{"formula": "L12 Rh3Ti", "case": "+3% uniaxial strain along [001]", "xc": "DFT-HSE06", "volume per atom [Å³/atom]": 13.9, "measured": "unstrained Rh3Ti (Pm-3m): volume = 13.96 Å³/atom (diffraction)"}
{"formula": "Ag2GeS3", "sg": "No. 36", "xc": "SevenNet-0 (machine-learned potential)", "remark": "without LO-TO splitting", "ω_max(Γ) [cm^-1]": 385}
{"formula": "ZnMg3STe3", "sg": "No. 25", "xc": "SCAN", "hole effective mass (harmonic mean over directions) [m₀]": 0.496}
{"formula": "VMg2I6", "sg": "No. 162", "xc": "rVV10", "second-order elastic constant C44 [GPa]": 6.45, "highest spin moment of any atom [μB]": 2.720, "Poisson's ratio νH in the Hill approximation": 0.276}
{"formula": "chalcopyrite ZnSiP2", "sg": "I-42d", "case": "at 2.5 GPa", "xc": "DFT-r2SCAN", "unit-cell parameter a [Å]": 5.331, "lattice parameter c [Å]": 10.38, "volumetric mass density [g cm⁻³]": 3.498, "average nearest-neighbor distance ⟨dNN⟩ [Å]": 2.265, "shortest center-to-vertex distance in the Zn coordination polyhedron [Å]": 2.339, "maximum first-shell Zn–neighbour separation r_max [Å]": 2.339, "measured": "ZnSiP2 (I-42d) at ambient pressure: a = 5.4, c = 10.44 Å, density = 3.39 g/cm³ (X-ray)"}
{"formula": "Pb4SeS2Te", "sg": "Pmmm", "xc": "DFT-HSE06", "formation energy [eV per atom]": -0.50}
{"formula": "SnO2", "sg": "No. 61", "case": "+1.5% biaxial strain in the (001) plane, other dimensions held", "xc": "CAM-B3LYP", "remark": "doubtful: this method may have relaxed the cell to another structure than the given one", "softest optical mode frequency at q = 0 (negative if unstable) [cm^-1]": 69.39}
{"formula": "MgO2", "sg": "No. 205", "case": "-0.5% biaxial strain in the (001) plane", "xc": "MS-PBEl", "strain energy [meV per atom]": 0.557, "average in-plane stress (tensile positive) [GPa]": -1.379}
{"formula": "BeMn3O6", "sg": "R3", "xc": "DFT-r2SCAN", "softest optical mode frequency at q = 0 (negative if unstable) [cm^-1]": 200.8}
{"formula": "Be3HgSTe3", "sg": "No. 38", "xc": "HSEsol", "calculated Eg (direct) [eV]": 1.437}
{"formula": "Ga3AlTe4", "sg": "No. 221", "xc": "PET-MAD-S 1.6 (machine-learned potential)", "volume per atom [Å³/atom]": 25.0}
{"formula": "PbMgSSe", "sg": "No. 160", "xc": "PET-OMAD-S (machine-learned potential)", "formation energy [eV per atom]": -0.92}
{"formula": "SnHf2Se6", "sg": "No. 164", "xc": "DFT (LDA)", "volume per atom [Å³/atom]": 23.8}
{"formula": "Mo6Ti", "sg": "No. 166", "xc": "PET-OMat-S (machine-learned potential)", "incompressibility [GPa]": 230}
{"formula": "NaRb2P", "sg": "No. 194", "case": "-0.75% biaxial strain in the (0001) plane", "xc": "PET-OMAD-S (machine-learned potential)", "volume per atom [Å³/atom]": 32.9}
{"formula": "AlBiSe3", "sg": "C2/m", "xc": "MACE-MPA-0+D3(BJ) (machine-learned potential)", "softest optical mode frequency at q = 0 (negative if unstable) [cm^-1]": 25.04}
{"formula": "B2PSb", "sg": "No. 160", "xc": "DFT-HSE06", "calculated electronic band gap [eV]": 0.95}
{"formula": "Al3GaAs4", "sg": "No. 215", "case": "-3% biaxial strain in the (001) plane", "xc": "GFN1-xTB (tight binding)", "strain energy [meV per atom]": 11.07, "average in-plane stress (tensile positive) [GPa]": -2.796}
{"formula": "K2NaYI6", "sg": "R3", "xc": "PET-MAD-S 1.6 (machine-learned potential)", "formation energy [eV per atom]": -1.79}
{"formula": "MgCdSSe", "sg": "No. 160", "xc": "DFT-r2SCAN", "low-frequency dielectric constant": 7.9}
{"formula": "Ni2Ge", "sg": "No. 194", "xc": "HISS", "volume per atom [Å³/atom]": 11.2}
{"formula": "BaZrF6", "sg": "Fm-3m", "case": "on the lattice of SrZrF6", "xc": "DFT (LDA)", "calculated Eg (direct) [eV]": 7.325}
{"formula": "KHI2", "sg": "No. 194", "xc": "DFT-HSE06", "calculated electronic band gap [eV]": 4.74}
{"formula": "AuRh3La2", "sg": "No. 166", "case": "on the lattice of La2Rh3Ni", "xc": "DFT-r2SCAN", "mean density of states in a window of roughly ±0.2 eV centred on EF [states/eV per atom]": 0.569, "Drude plasma energy ħω_p averaged over directions [eV]": 3.975, "ab-plane unscreened plasma frequency [eV]": 3.963, "bare c-axis plasma frequency ωp,c [eV]": 3.999, "direction-averaged resistivity scaling figure of merit (ρ0λ) [10⁻¹⁶ Ω m²]": 13.75, "resistivity–mean free path product in the basal plane [10⁻¹⁶ Ω m²]": 13.68}
{"formula": "InRhIrTi", "sg": "No. 119", "xc": "SCAN", "remark": "doubtful: it includes the strain energy of another functional's geometry", "formation energy [eV per atom]": -0.75}
{"formula": "Ga2NiRh3", "sg": "No. 164", "case": "+0.75% shear strain between [0001] and [11-20]", "xc": "PET-OMat-S (machine-learned potential)", "remark": "without LO-TO splitting", "ω_max(Γ) [cm^-1]": 233}
{"formula": "Ba2Zn2SiPb", "sg": "Amm2", "xc": "HISS", "calculated electronic band gap [eV]": 0.00}
{"formula": "SiGe3", "sg": "No. 160", "case": "+3% biaxial strain in the (0001) plane", "xc": "Tersoff (force field)", "softest optical mode frequency at q = 0 (negative if unstable) [cm^-1]": 75.57}
{"formula": "D019 YAl3", "sg": "P63/mmc", "xc": "r2SCAN+SOC", "volume per atom [Å³/atom]": 19.6}
{"formula": "GeSi3", "sg": "No. 156", "case": "+2.4% biaxial strain in the (0001) plane", "xc": "DFT-r2SCAN", "volume per atom [Å³/atom]": 21.6}
{"formula": "LuOI", "sg": "No. 129", "xc": "PET-OMat-S+D3(BJ) (machine-learned potential)", "lattice thermal conductivity (κxx + κyy + κzz)/3 at 300 K [W/(m·K)]": 5.717, "phonon thermal conductivity perpendicular to the c-axis at 300 K [W/(m·K)]": 8.288, "c-axis lattice thermal conductivity at 300 K [W/(m·K)]": 0.574, "average lattice thermal conductivity of the isotopically pure crystal at 300 K [W/(m·K)]": 5.725}
{"formula": "TaP2", "sg": "No. 191", "xc": "DFT-PBEsol", "calculated electronic band gap [eV]": 0.00}